Computed values

At the PBE+rVV10L level, a (1 1 0) slab of cubic Au [Im3̄m] (9.2-Å-thick slab) shows a calculated band gap of 0.00 eV. Experiment gives bulk Au (Fm-3m) a band gap of 0 eV (a metal, no gap).
According to HSE06@PBE, an atomically thin sheet of ε-GaSe (4 monolayers) has a calculated band gap of 1.78 eV. Measurements on GaSe (trilayer, P-6m2) find a band gap of 2.3 eV (few layers, film, 3 layers, scanning tunnelling spectroscopy).
At the HSE06@PBE level, monoclinic ordered Mg₀.₂₅Zn₀.₇₅O [Pm] shows a calculated band gap of 3.11 eV. In experiments on Mg0.25Zn0.75O (alloy, wurtzite, P63mc), the band gap is 3.8 eV (film, 300 K, optical absorption).
At the vdW-DF-cx level, monoclinic Li₃Al₂GaO₆ [C2/m] shows a calculated band gap of 4.91 eV.
According to hybrid DFT (HSE06), vacancy-ordered double perovskite Cs₂TeCl₆ has a calculated band gap of 3.59 eV. Experiment gives Cs2TeCl6 (Fm-3m) an optical gap of 2.51 eV (powder, optical absorption edge).
At the hybrid DFT (HSE06) level, a (0 0 1) slab of γ-LiAlO₂ (7.8-Å-thick slab) shows a calculated band gap of 5.40 eV.
According to DFT (PBE), orthorhombic RuSe₂ [Pnnm] has a calculated band gap of 0.64 eV. As measured, RuSe2 (Pa-3) has a band gap of 0.9 eV.
According to DFT-LDA, an atomically thin sheet of monoclinic W₃S₅Se [Cm] (1 monolayer) has a calculated band gap of 1.88 eV.